DFT results

TaHfC2 (P4/mmm, no. 123)
functional: LAK
V/N: 11.9 Å3/atom

ordered Cd0.5Zn0.5PtF6 (P-1, no. 2), -1.5% biaxial strain in the (001) plane
functional: PBE+rVV10L
remark: doubtful
hole effective mass (harmonic mean over directions): 3.394 m0

Ag2La (Imma, no. 74), +2% biaxial strain in the (010) plane
functional: MACE-MPA-0 (machine-learned potential)
strain energy per atom: 5.714 meV per atom
average in-plane stress (tensile positive): 1.792 GPa

Hg2In (I4/mmm)
functional: PET-MAD-S 1.6 (machine-learned potential)
V/N: 26.0 Å3/atom

CoFe (Pm-3m)
functional: MEAM (force field)
remark: doubtful: the cells may differ in a second way, such as a distortion that only some of them made, so their differences needn't come from the stated change
V/N: 11.7 Å3/atom
lab value: volume = 11.66 Å³/atom (diffraction)

Cd2AgCCl (P4/mmm, no. 123)
functional: PW91
calculated electronic band gap: 0.69 eV

wurtzite MgO (P63mc), +1.12% shear strain between [1-100] and [11-20]
functional: PET-OMAD-S (machine-learned potential)
lowest zone-center optical phonon frequency (negative if imaginary): 183.5 cm⁻¹

HfTiN (Pmn21), +2.4% biaxial strain in the (010) plane
functional: PET-OMAD-S (machine-learned potential)
strain energy per atom: 10.74 meV per atom
average in-plane stress (tensile positive): 0.918 GPa

BiNaTeSe (P3m1, no. 156), P3m1 order with 50% unlike pairs
functional: DFT (LDA)
remark: doubtful: it includes the strain energy of another functional's geometry
energy difference ΔE with respect to the P3m1 arrangement having 33% dissimilar-atom pairs: 10.93 meV per atom

rutile tin dioxide
functional: DFT-PBEsol
remark: without LO-TO splitting
highest Γ-point phonon frequency: 733 cm⁻¹
lab value: highest zone-centre phonon = 779.2 cm⁻¹ (rutile, powder, Raman)

Ag3InO2 (Cmme, no. 67)
functional: DFT-PBE
density of states within about 0.4 eV of the Fermi energy: 0.130 states/eV per atom

Cr3Mo (Cmmm, no. 65), +2% uniaxial strain along [010]
functional: SevenNet-l3i5 (machine-learned potential)
V/N: 12.9 Å3/atom